Eu2W3O12 (space group C2/c) was studied in HSEsol, where its E_f equals -2.53 eV per atom.
Within r2SCANh, pyrite-type ZnS₂ (structure from r2SCAN relaxation) is found to have a theoretical lowest direct bandgap of 2.70 eV.
TiN was studied in r2SCAN0 (remark: the same as its TO mode, since it is a metal in this method), where its LO phonon frequency at Γ equals 554 cm⁻¹.
Within LAK, hexagonal Ba₄Ge₃S₉Cl₂ (space group #173) (structure from r2SCAN with the rVV10 vdW correction) is found to have a theoretical lowest direct bandgap of 3.40 eV. In experiments on it, the band gap is 2.91 eV (hexagonal).
half-Heusler MnNiSb (space group #216) was studied in vdW-DF3-opt2, where its volume per atom equals 16.8 Å³/atom. When it is measured, the volume is 17.35 Å³/atom (diffraction).
Within PBE0, inverse spinel CuFe₂O₄ (space group #74) is found to have a theoretical E_gap of 3.37 eV.
Within DD-RSH-CAM with spin-orbit coupling, orthorhombic La₃LuSe₆ (space group #58) (structure from r2SCAN with the rVV10 vdW correction) is found to have a theoretical E_gap of 1.04 eV. As measured, La3LuSe6 (Pnnm) has a band gap of 1.26 eV (powder, diffuse reflectance).
tetragonal TmNi₂B₂C (space group #139) was studied in DFT-HSE06, where its volume per atom equals 10.4 Å³/atom.